Computed values

3C-SiC (uniaxial strain ∥ [110]: -0.75%) was studied in PW91, where its electron band mass equals 0.29 m_e. Experiment gives unstrained SiC (zincblende, F-43m) an electron mass of 0.31 m_e. Within r2SCAN, monoclinic Ag1 Al1 As2 P2 (No. 5) is found to have an electron band mass of 0.25 m_e. Within rev-vdW-DF2, orthorhombic Mo3 Te8 W1 (No. 44) (at 4.5 gigapascals) (remark: doubtful) is found to have an electron band mass of 0.41 m_e. Within LDA, monoclinic Cl2 Se3 (No. 14) (uniaxial strain ∥ [100]: -2.4%) (remark: doubtful) is found to have an electron band mass of 1.03 m_e. Within vdW-DF, tetragonal B1 O4 V1 (No. 82) (uniaxial strain ∥ [110]: +1.6%) (remark: doubtful) is found to have an electron band mass of 2.86 m_e. rhombohedral Pb1 S4 Zn3 (No. 160) (at the lattice parameters of PbCd3S4) was studied in PBE, where its electron band mass equals 0.25 m_e. Within r2SCAN, BaPbHf2O6 (Pmm2) is found to have an electron band mass of 0.89 m_e. YAlO3 (C2/m) was studied in r²SCAN+rVV10, where its electron band mass equals 3.04 m_e. Zr3Si3N8 (R3) was studied in PBE, where its electron band mass equals 0.97 m_e. monoclinic Cd2 N4 W1 Zn1 (No. 7) ((001) plane strained biaxially by -1.5%) was studied in GLLB-SC, where its electron band mass equals 0.70 m_e. Ga1 N1 (+3% biaxial strain in (0001), no Poisson relaxation) was studied in GLLB-SC, where its electron band mass equals 0.15 m_e. When unstrained Ga1 N1 (P63mc) is measured, the electron mass is 0.22 m_e (300 K, experimental literature value). orthorhombic Ge1 O8 Si2 Sn1 (No. 35) was studied in PBE, where its electron band mass equals 0.27 m_e. spinel ZnRh2O4 was studied in PBEsol, where its electron band mass equals 0.49 m_e. In3AlP3As (P3m1) (-0.75% uniaxial strain along [0001]) was studied in GLLB-SC, where its electron band mass equals 0.11 m_e. Within PBE, SnSi3O8 (C2/m) (-2% biaxial strain in the (010) plane) is found to have an electron band mass of 0.36 m_e. Within LDA, orthorhombic Br5 Cl1 Cs2 Pb2 (No. 42) (-2.4% biaxial strain in (010), no Poisson relaxation) is found to have an electron band mass of 0.21 m_e. Within PBE, orthorhombic Al1 N2 Y1 (No. 46) is found to have an electron band mass of 0.26 m_e. Within AM05, monoclinic Al1 Cu2 In1 O4 (No. 12) (+1% biaxial strain in (001), no Poisson relaxation) is found to have an electron band mass of 0.50 m_e. Within r2SCAN, hexagonal Ge3 Hf3 N8 (No. 174) ((0001) plane strained biaxially by -2%) is found to have an electron band mass of 0.32 m_e. A two-dimensional structure of Ge1 Sb4 Sn1 Te8 (+4% in-plane biaxial strain) was studied in LDA (remark: doubtful: the gap is so narrow that the bands may be inverted), where its electron band mass equals 0.10 m_e. Within PBE, rutile GeO2 (uniaxial strain ∥ [001]: +1%) is found to have an electron band mass of 0.17 m_e. Within LDA, monoclinic Al1 Ga2 O6 Sc1 (No. 8) (at 5 gigapascals) is found to have an electron band mass of 0.34 m_e. Within PBE, spinel MgGa2O4 (No. 227) ((001) plane strained biaxially by -2%) is found to have an electron band mass of 0.27 m_e. Within LDA, orthorhombic Bi1 Br1 Te1 (No. 62) is found to have an electron band mass of 0.25 m_e. As measured, Bi1 Br1 Te1 (P3m1) has an electron mass of 0.16 m_e (in the basal plane, Shubnikov-de Haas oscillations). trigonal S3 Se1 Zr2 (No. 156) was studied in LDA, where its electron band mass equals 0.66 m_e. A two-dimensional structure of Al2 H8 Mg1 (+1% in-plane biaxial strain) was studied in LAK (remark: doubtful), where its electron band mass equals 0.40 m_e. Within r2SCAN, GeSi7 (P-4m2) (-3% biaxial strain in the (001) plane) is found to have an electron band mass of 0.40 m_e. Within r²SCAN+rVV10, tetragonal Cl4 K2 Pt1 (No. 123) is found to have an electron band mass of 0.84 m_e. orthorhombic Sn1 Te2 Zn1 (No. 31) was studied in LAK, where its electron band mass equals 0.16 m_e. tetragonal Ge6 Si5 Sn1 (No. 115) was studied in GFN1-xTB (tight binding) (remark: doubtful: the gap is so narrow that the bands may be inverted), where its electron band mass equals 0.36 m_e. Within GFN1-xTB (tight binding), cubic O2 Ti1 (No. 227) is found to have an electron band mass of 1.75 m_e. When O2 Ti1 (anatase, I41/amd) is measured, the electron mass is 1 m_e (approximate). monoclinic Cd2 Mg1 Te4 Zn1 (No. 8) (shear strain of +3% between the [100] and [010] directions) was studied in GLLB-SC, where its electron band mass equals 0.12 m_e.